Simulation summary

Task: estimate the DFT-HSE06 result for AgGaTe2O8 (C2/m) (remark: doubtful: it relaxed to a cell whose proportions differ from the given one's by over 8%).
Answer: calculated lowest direct band-gap energy E_dir 2.181 eV

Q: What does evGW@r²SCAN give for Rb4AgH5 (R-3m)?
A: The calculated lowest direct band-gap energy E_dir is 3.701 eV.

Task: estimate the DFT-HSE06 result for ZrFeRhGa (F-43m) (+1.5% biaxial strain in the (001) plane) (remark: doubtful).
Answer: calculated lowest direct band-gap energy E_dir 0.716 eV

Q: What does DFT-HSE06 give for scandium gallium aluminum nitride (ScGaAl₂N₄) (P3m1, #156)?
A: The calculated lowest direct band-gap energy E_dir is 4.348 eV.

Task: estimate the DFT (LDA) result for magnesium boron nitride (P6₃/mmc, #194) (+3% uniaxial strain parallel to [11̄00]).
Answer: calculated lowest direct band-gap energy E_dir 1.115 eV

Task: estimate the MVS result for AlInCu₂S₂Se₂ (C2, #5).
Answer: calculated lowest direct band-gap energy E_dir 1.486 eV

Task: estimate the r²SCAN+SOC result for Pb₄SSeTe₂ (Pmm2, #25).
Answer: calculated lowest direct band-gap energy E_dir 0.189 eV

Task: estimate the DFT-PBEsol result for MgCd2HgSe4 (I-42m) (+1.2% biaxial strain in the (001) plane).
Answer: calculated lowest direct band-gap energy E_dir 0.536 eV

Task: estimate the ωB97X result for BaGaPO (P3m1).
Answer: calculated lowest direct band-gap energy E_dir 6.848 eV

Q: What does DD-r²SCANH give for rubidium gold chloride (Rb₃AuCl₂) (Immm, #71)?
A: The calculated lowest direct band-gap energy E_dir is 5.320 eV.

Task: estimate the GW (G0W0 from r²SCAN) result for Ge3Si11 (I-4m2).
Answer: calculated lowest direct band-gap energy E_dir 1.068 eV

Q: What does revTPSS give for ZnGeS₃ (R3̄, #148)?
A: The calculated lowest direct band-gap energy E_dir is 1.263 eV.

Task: estimate the MS1 result for indium gallium aluminum nitride (In₂Ga₃AlN₆) (P3m1, #156).
Answer: calculated lowest direct band-gap energy E_dir 0.788 eV

Task: estimate the DD-r²SCANH result for B₂NP (Pmc2₁, #26) ((100) plane strained biaxially by -1.2%).
Answer: calculated lowest direct band-gap energy E_dir 1.725 eV

Task: estimate the HSE03 result for BiAsTe₂S (P2/m, #10) (constrained to the BiSbTe₂S lattice).
Answer: calculated lowest direct band-gap energy E_dir 0.566 eV

Task: estimate the DFT-HSE06 result for half-Heusler BiFeNb (F4̄3m, #216).
Answer: calculated lowest direct band-gap energy E_dir 2.341 eV

Task: estimate the DFT-HSE06 result for rubidium silver telluride (RbAg₃Te₂) (P3̄m1, #164) ((0001) plane strained biaxially by +0.8%).
Answer: calculated lowest direct band-gap energy E_dir 2.766 eV

Q: What does HSE06@PBE give for CdHgS2 (P3m1)?
A: The calculated lowest direct band-gap energy E_dir is 1.143 eV.

Task: estimate the evGW0@PBEsol result for In2C3N6 (C2/m) (-3% uniaxial strain along [100]).
Answer: calculated lowest direct band-gap energy E_dir 3.504 eV

Task: estimate the r²SCAN+rVV10 result for defect chalcopyrite zinc indium telluride.
Answer: calculated lowest direct band-gap energy E_dir 1.349 eV
Experimentally, ZnIn2Te4 (I-4) has a smallest direct gap of 1.87 eV (reflectivity).

Task: estimate the r²SCAN+D3(BJ)-ATM result for potassium scandium niobium oxide (K₃ScNb₂O₈) (P3̄m1, #164).
Answer: calculated lowest direct band-gap energy E_dir 4.548 eV

Task: estimate the DFT-HSE06 result for polonium dioxide (Fm3̄m, #225) ((001) plane strained biaxially by +2%).
Answer: calculated lowest direct band-gap energy E_dir 3.712 eV, E(ε) − E(0) 13.58 meV atom⁻¹ and mean in-plane stress σ∥ (positive = tensile) 7.965 GPa

Task: estimate the mBJ result for half-Heusler TiIrSb (F-43m).
Answer: calculated lowest direct band-gap energy E_dir 1.879 eV
When it is measured, the smallest direct gap is 2.4 eV (powder, diffuse reflectance).

Q: What does DFT-HSE06 give for Al₅GaP₅As (Cm, #8) (at 2 GPa)?
A: The calculated lowest direct band-gap energy E_dir is 2.519 eV.

Task: estimate the DFT-HSE06 result for barium strontium zinc oxide (BaSr₂Zn₃O₆) (C2, #5) (at 3 GPa).
Answer: calculated lowest direct band-gap energy E_dir 3.989 eV

Task: estimate the DD-r²SCANH result for Li2PbGeS4 (I-42m).
Answer: calculated lowest direct band-gap energy E_dir 3.478 eV

Task: estimate the mBEEF result for Ba₄As₂BrI (R3̄m, #166).
Answer: calculated lowest direct band-gap energy E_dir 1.861 eV

Task: estimate the DSH result for AgZn3InS5 (P1) (at 2 GPa).
Answer: calculated lowest direct band-gap energy E_dir 3.068 eV

Q: What does DFT-r2SCAN give for Bi₄As₂Se₃ (P3̄m1, #164) (-3% uniaxial strain parallel to [11̄00])?
A: The calculated lowest direct band-gap energy E_dir is 0.654 eV.

Q: What does DFT-r2SCAN give for strontium calcium fluoride (SrCa₂F₆) (P3̄1m, #162) (+1.6% biaxial strain parallel to (0001), zero out-of-plane strain)?
A: The calculated lowest direct band-gap energy E_dir is 7.266 eV.

Q: What does HSE12s give for magnesium palladium oxide (Mg₂PdO₄) (Cmmm, #65)?
A: The calculated lowest direct band-gap energy E_dir is 3.933 eV.

Task: estimate the DFT-HSE06 result for cesium bismuth oxide (Cs₂Bi₂O₅) (P1, #1) (-1.5% uniaxial strain parallel to [100]).
Answer: calculated lowest direct band-gap energy E_dir 2.453 eV